DFT results

vdW-DF-cx gives a (100) slab of ScCaSe2 [No. 129] (6.0 Å thick) a DOS within ~0.2 eV of E_F of 0.571 states/eV per atom. DFT-LDA gives a (101) film of NiTi2 (t_film ≈ 14 Å, surface ∥ parent {310}_cubic, outermost Ti → Sc) an E_vac − E_F of 2.28 eV. r²SCAN gives a (100) slab of NbRbAsO5Cl [No. 129] (6.7 Å thick) a calculated energy gap of 3.92 eV. PET-MAD-S 1.6+D3(BJ) (machine-learned potential) gives GaLiSeS [No. 24] an atomic volume of 21.1 A^3/atom. DFT-LDA gives Pd4Pt4Mg [No. 139] a DOS within ~0.4 eV of E_F of 1.047 states/eV per atom. TASK gives the neutral Ar_i defect in MnCaGe2O7 [No. 5] (supercell of 33 atoms) a net spin magnetisation per cell of 9 μB and a maximum atom-resolved spin moment of 3.114 μB. SCAN gives InMg5 [No. 65] a DOS within ~0.4 eV of E_F of 0.427 states/eV per atom. HSE gives a (0001) film of RuIr2Co2 (about 10 Å thick (on the ordered crystal's own axes), with Cu for the outermost Ir) (remark: doubtful) an E_vac − E_F of 4.26 eV. DFT-LDA predicts that a (0001) film of AuPt2 (t_film ≈ 14 Å, surface ∥ parent {111}_cubic, outermost Pt → Ni) has a DOS within ~0.2 eV of E_F of 2.290 states/eV per atom, a maximum atom-resolved spin moment of 0.000 μB and a near-E_F spin polarization of -58.70 %. TM gives a (101) film of Pb2AlHf5 (slab thickness of about 7 Å) a calculated energy gap of 0.00 eV. r2SCAN+SOC gives the S_B defect in Rh3YB2 [No. 191] (1 of 12 replaced) a DOS within ~0.4 eV of E_F of 0.335 states/eV per atom. MACE-MPA-0 (machine-learned potential) gives Sn2Ca6O [No. 164] a lowest optical phonon frequency at Γ (imaginary shown as negative) of 61.61 1/cm. GGA-PBEsol predicts that a (100) slab of SnCu2Sc2 [No. 127] (7.1 Å thick) has an E_vac − E_F of 3.59 eV. HSE12 gives a sheet of AsSeCl [No. 12] (layer number N = 1) a valence band maximum below the vacuum level of 6.63 eV. GGA-PBEsol gives a (10-10) slab of Y3Se2 [No. 167] (7.9 Å thick) a specific surface energy of 0.99 J/m^2. GGA-PBEsol gives the neutral Zn_Bi defect (site 1 of 2) in Bi5ZnSr8 [No. 82] (supercell of 28 atoms) a DOS within ~0.4 eV of E_F of 0.599 states/eV per atom. evGW@r2SCAN gives the Ca_Sr defect in strontium orthostannate [No. 138] (1 of 8 replaced) a calculated largest energy gap near the Fermi level of 5.458 eV and a calculated energy separation between the highest filled and lowest empty states of 5.458 eV. Measurements on undoped Sr2SnO4 (Cmce) find an optical gap of 4.6 eV (roughly, at an unstated temperature, by optical absorption). GGA-PBEsol gives a (0001) film of PdCo3 (slab thickness of about 8 Å) a DOS within ~0.2 eV of E_F of 0.743 states/eV per atom, a near-E_F spin polarization of -61.51 % and a maximum atom-resolved spin moment of 1.844 μB. MACE-MPA-0 (machine-learned potential) gives the Ge_Ga defect (site 1 of 2) in Ga2In5As7 [No. 8] (1 of 6 replaced) a substitution energy of 1.06 eV. HSE predicts that SnCa2S4 [No. 55] has a length of lattice vector a of 7.073 Å, a unit-cell parameter b of 11.45 Å, a lattice parameter c of 3.943 Å, a density ρ of 3.403 g cm⁻³, a mean NN distance of 2.619 Å and a minimum distance between any two atoms of 2.477 Å. Measurements on SnCa2S4 (orthorhombic, Pnma) find a density of 2.9256 g/cm³ (calculated from X-ray cell). r²SCAN gives La-123 [No. 99] a DOS within ~0.4 eV of E_F of 0.339 states/eV per atom. HSE gives the Pb_Si defect in wurtz-stannite Cu2MgSiS4 (1 of 4 replaced) a substitution energy of 2.40 eV. mBEEF gives VRbSe2 [No. 70] a DOS within ~0.4 eV of E_F of 0.536 states/eV per atom, a near-E_F spin polarization of 32.14 % and a maximum atom-resolved spin moment of 1.618 μB. r²SCAN predicts that AlCa2GeP [No. 11] has an enthalpy of formation of -0.90 eV atom⁻¹.